Computed values

Mg6PdZn5 [P2/m] by r2SCAN meta-GGA => worst-axis ρ0λ 14.4 ×10⁻¹⁶ Ω m²
MgPtZn2 [Fm-3m] by r2SCAN meta-GGA => Pt 5d PDOS per atom integrated over occupied states 9.4, platinum 5d band centre (filled states only, Fermi level at zero) -3.63 eV, Zn 3d PDOS per atom integrated over occupied states 10, zinc 3d band centre (filled states only, Fermi level at zero) -7.77 eV
La8CoRuRh2 [P2/m] by r2SCAN meta-GGA => magnitude of the Ru quadrupole coupling constant 44.8 MHz, position of the highest-frequency peak in the ruthenium NQR spectrum 13.2 MHz, EFG tensor eigenvalue Vzz for Rh 3.77 ×10²¹ V/m², EFG asymmetry parameter η at the Rh site 0.90
Hf2ZrAgN [P4/mmm] by r2SCAN meta-GGA => E_form -0.79 eV atom⁻¹
MnRh5B2 [Immm] by r2SCAN meta-GGA => 44 component of the elastic stiffness tensor in Voigt notation 110 GPa, 55 component of the elastic stiffness tensor in Voigt notation 117 GPa, 66 component of the elastic stiffness tensor in Voigt notation 62.0 GPa
Fe3Ni6Ga [P2_1/m] by r2SCAN meta-GGA => μ0M 1.27 T, spin polarization at the Fermi level -48 %
CaHfZn17 [R3m] by r2SCAN meta-GGA => mean Bader atomic volume of calcium 13.5 Å³, mean Bader atomic volume of hafnium 17.3 Å³, mean Bader atomic volume of zinc 15.1 Å³
La3PtGa10 [Pmmm] by r2SCAN meta-GGA => C_abs/V of a small sphere in water (400–700 nm) 13 μm²/μm³, C_abs/V of a small sphere in water (700–1350 nm) 4.3 μm²/μm³
Sc4ZrRh [P4/mmm] by r2SCAN meta-GGA => ⟨q_Bader⟩(Sc) 0.92 e, ⟨q_Bader⟩(Zr) -1.38 e, ⟨q_Bader⟩(Rh) -2.29 e
CaYBi [I4/mmm] by r2SCAN+rVV10 => interband contribution to ε2 at 3 eV 13, interband contribution to ε2 at 5 eV 9.0
W2Mn5AlB2 [P4/mbm] by r2SCAN meta-GGA => mean Bader atomic volume of tungsten 15.2 Å³, mean Bader atomic volume of manganese 11.3 Å³, mean Bader atomic volume of aluminum 7.8 Å³, mean Bader atomic volume of boron 8.8 Å³
Sr2Ag2Au [C2/m] by r2SCAN meta-GGA => 46 component of the elastic stiffness tensor in Voigt notation 1.3 GPa
CoIn2Se4 [I-4] by r2SCAN+rVV10 => Co 3d PDOS per atom integrated over occupied states 7.4, occupied Co 3d band center relative to the valence band maximum -2.23 eV, In 5s PDOS per atom integrated over occupied states 1.0, occupied In 5s band center relative to the valence band maximum -5.94 eV, In 5p PDOS per atom integrated over occupied states 1.6, Se 4p PDOS per atom integrated over occupied states 4.6
anti-B-sesquioxide-type trimagnesium dinitride [C2/m] by r2SCAN + SOC => r2SCAN+SOC band gap 2.14 eV; vs observed: Mg3N2 (anti-bixbyite, Ia-3): band gap 2.8 eV
La2PdIn [P4/mmm] by r2SCAN meta-GGA => real relative permittivity (n² − k²) at 633 nm -3.8, dielectric loss factor ε″ at 633 nm wavelength 20
SmRh2Sn4 [Pnma] by r2SCAN meta-GGA => ⟨q_Bader⟩(Sm) 1.46 e, ⟨q_Bader⟩(Rh) -1.06 e, ⟨q_Bader⟩(Sn) 0.17 e
Ti2Ta4Ga3C3 [C2/c] by r2SCAN meta-GGA => EFG tensor eigenvalue Vzz for Ti 1.09 ×10²¹ V/m², EFG asymmetry parameter η at the Ti site 0.39, magnitude of the Ti quadrupole coupling constant 6.51 MHz, position of the highest-frequency peak in the titanium NQR spectrum 1.37 MHz
Pb2PtO6 [Pnnm] by r2SCAN meta-GGA => Pb 6s PDOS per atom integrated over occupied states 1.0, occupied Pb 6s band center relative to the valence band maximum -7.40 eV, Pb 6p PDOS per atom integrated over occupied states 0.9, occupied Pb 6p band center relative to the valence band maximum -4.15 eV, Pt 5d PDOS per atom integrated over occupied states 7.5, occupied Pt 5d band center relative to the valence band maximum -3.83 eV
Rh2CoSn [I4/mmm] by r2SCAN meta-GGA => net spin moment 0.69 μ_B/atom; vs observed: saturation moment per atom 0.61 μB
Zr9Mo4Ir [P6_3/mmc] by r2SCAN meta-GGA => first-neighbor distance r(Zr–Ir) 2.66 Å, closest Mo–Mo contact distance 2.70 Å, first-neighbor distance r(Zr–Mo) 2.91 Å
LuScIn [P6_3/mmc] by r2SCAN meta-GGA => net spin moment 0.26 μ_B/atom
Ho2Fe2O7 [Fd-3m] by r2SCAN+U => real relative permittivity (n² − k²) at 633 nm 2.9, dielectric loss factor ε″ at 633 nm wavelength 2.5
CCOC [I4/mmm] by r2SCAN shifted to the HSE06 gap => refractive index n (λ → ∞) 1.96, ε∞ 3.85, n(589 nm) 2.04, long-wavelength birefringence 0.236, refractive-index anisotropy at 589 nm 0.316, Abbe value 15
C11H11ClN2O4 [P21] by r2SCAN+rVV10 => N 2p PDOS per atom integrated over occupied states 4.1, occupied N 2p band center relative to the valence band maximum -5.47 eV, Cl 3p PDOS per atom integrated over occupied states 5.1, occupied Cl 3p band center relative to the valence band maximum -3.07 eV
Ti6GaN [R-3] by r2SCAN meta-GGA => N 2p PDOS per atom integrated over occupied states 4.2, nitrogen 2p band centre (filled states only, Fermi level at zero) -5.43 eV
MgCoCl4 [P2/m] by r2SCAN+U+rVV10 => AFM ordering temperature (TN) 4.0 K, mean-field ordering temperature 13 K, paramagnetic Curie temperature θp 3.6 K, energy width of the spin-wave spectrum 4.7 meV, maximum magnon propagation speed 0.74 km s⁻¹
Sc2Ni3IrGe4 [P-4m2] by r2SCAN meta-GGA => worst-axis ρ0λ 14.7 ×10⁻¹⁶ Ω m²
CsRb(BF4)2 [R-3m] by r2SCAN meta-GGA => energy separation ΔE to the next valence band 0.00 eV
TiWTc [Cmcm] by r2SCAN meta-GGA => volume per atom 15.2 Å^3/atom
Mg4Pt5Al [P4/mmm] by r2SCAN meta-GGA => 11 component of the elastic stiffness tensor in Voigt notation 229 GPa, 12 component of the elastic stiffness tensor in Voigt notation 94.2 GPa, 13 component of the elastic stiffness tensor in Voigt notation 121 GPa, 33 component of the elastic stiffness tensor in Voigt notation 182 GPa, 44 component of the elastic stiffness tensor in Voigt notation 85.0 GPa, 66 component of the elastic stiffness tensor in Voigt notation 66.4 GPa
CaLa2Cu2O7 [I4/mmm] by r2SCAN meta-GGA => n-type DOS effective mass 1.9 mₑ, Nc at room temperature 6.3e+19 cm⁻³, separation between the lowest conduction band and the next one of the same spin 0.80 eV, hole effective mass mp* 0.45 mₑ, density-of-states mass md* for holes 2.4 mₑ, Nv at room temperature 9.3e+19 cm⁻³
La3CdAlS7 [P63] by r2SCAN + SOC => spin splitting ΔEVB 80 meV, VB spin-splitting coefficient α 0.45 eV Å, SOC-induced conduction-band spin splitting 0.00 meV